Simulation summary

Formula; Space group; System; Method; Remark; Result; measured
B2 RuSi; -; -; PBEsol; -; mean atomic volume 12 Å^3/atom; -
wurtzite SiGe; P6_3mc; -0.8% biaxial strain parallel to (0001); r2SCAN; -; "lattice parameter a 3.872 Å; c 6.466 Å; volumetric mass density 3.985 g/cc; ⟨dNN⟩ 2.382 Å; d_min(Ge–first shell) 2.382 Å; first-shell Ge bond distance (max.) 2.409 Å"; -
zinc-blende ZnSe; F-43m; at 2 GPa; PBEsol; -; "lattice parameter a 5.577 Å; volumetric mass density 5.527 g/cc; ⟨dNN⟩ 2.415 Å; d_min(Zn–first shell) 2.415 Å; first-shell Zn bond distance (max.) 2.415 Å; (V − V0)/V0 -2.794 %"; "ZnSe (F-43m) at ambient pressure: a = 5.671 Å (300 K); ZnSe (zincblende, F-43m) at ambient pressure: density = 5.27 g/cm³"
Ni2In-type SnMg2; P6_3/mmc; -; PBEsol; without LO-TO splitting; maximum zone-center phonon frequency (no LO-TO splitting) 245 cm⁻¹; SnMg2 (antifluorite, Fm-3m): highest zone-centre phonon = 221 cm⁻¹ (ceramic, 300 K, Raman spectroscopy)
CsCl-type AlIr; -; -; MACE-MPA-0 (machine-learned potential); without LO-TO splitting; maximum zone-center phonon frequency (no LO-TO splitting) 256 cm⁻¹; -
cubic SrF2; -; -; PBEsol; without LO-TO splitting; maximum zone-center phonon frequency (no LO-TO splitting) 284 cm⁻¹; highest zone-centre phonon = 383 cm⁻¹ (fluorite, 300 K)
cubic CdCsCl3; -; P = 0.5 GPa; PBE0; -; calculated Eg (direct) 4.138 eV; CdCsCl3 (P63/mmc) at ambient pressure: optical gap = 4.75 eV (optical absorption)
trigonal Al2HgC2; P-3m1; -; WC; -; D(E) averaged from about 0.2 eV below to about 0.2 eV above EF 0.172 states/eV per atom; -
wurtzite ZnO; P63mc; +2.25% uniaxial strain along [0001], other dimensions held; WC; -; calculated energy band gap 0.8 eV; unstrained ZnO (hexagonal, P63mc): band gap = 3.35 eV
HfNiSi; F-43m; at 4 GPa; HSE06; -; calculated energy band gap 1.0 eV; -
tetragonal MoWC; I-4m2; -; PET-OMAD-S (machine-learned potential); -; bulk modulus K 286 GPa; -
hexagonal Mo2CAl; P-6m2; at the lattice parameters of Mo2CSi; PBEsol; -; "⟨dNN⟩ 2.256 Å; Al-site bond length averaged over the 6 nearest neighbours 2.590 Å"; -
rock-salt LiI; -; -1% uniaxial strain parallel to [001]; PBE; without LO-TO splitting; maximum zone-center phonon frequency (no LO-TO splitting) 130 cm⁻¹; LiI (Fm-3m): highest zone-centre phonon = 144 cm⁻¹ (film, far-infrared transmission)
Al2NP; R3m; -; PET-OMAD-S (machine-learned potential); -; bulk modulus K 115 GPa; -
antifluorite Li2O; -; +1% biaxial strain parallel to (001); PBE; -; "hole effective mass mh* harmonically averaged over directions 1.317 m0; E_strained − E_unstrained 1.079 meV/atom; mean biaxial stress (tension positive) 2.001 GPa"; -
hexagonal Co6TiTa; P-6m2; -; EAM (force field); -; bulk modulus K 186 GPa; -
nickeline (NiAs); P63/mmc; -2% biaxial strain in the (0001) plane; PBEsol; -; mean atomic volume 14 Å^3/atom; unstrained NiAs (P63/mmc): volume = 14.07 Å³/atom (diffraction)
rock-salt LaP; -; +0.75% uniaxial strain parallel to [001]; r2SCAN; -; "volumetric mass density 5.015 g/cc; ⟨dNN⟩ 3.032 Å; d_min(P–first shell) 3.032 Å; first-shell P bond distance (max.) 3.059 Å; ⟨ε⊥⟩ -0.112 %"; unstrained LaP (cubic, Fm-3m): density = 5.18 g/cm³ (theoretical density)
wurtzite AlN; P6_3mc; +1% biaxial strain parallel to (0001); HSE06@PBE; -; calculated Eg (direct) 5.304 eV; unstrained AlN (adamantine, P63mc): band gap = 6.2 eV (300 K)
RePt; Pmma; -; PBEsol; -; mean atomic volume 15 Å^3/atom; -
tetragonal SnCdS2; P-4m2; -; r2SCAN; doubtful; CBM effective mass 0.37 m0; -
tetragonal NiRuHfSi2; I-4m2; -; PBE; -; D(E) averaged from about 0.2 eV below to about 0.2 eV above EF 0.465 states/eV per atom; -
cubic AlTi3Ge; Pm-3m; -; TPSS; -; mean atomic volume 20 Å^3/atom; -
rhombohedral HgBeS2; R3m; +1.2% uniaxial strain parallel to [0001]; LAK; -; mean atomic volume 21 Å^3/atom; -